C32H22O2 (P21/c): calculated and measured properties

Volume. Measurements give 9.72 Å³/atom (93 K, diffraction). Calculations give 9.357 Å³/atom with r2SCAN+D3(BJ) and 9.636 Å³/atom with HSE06+D3.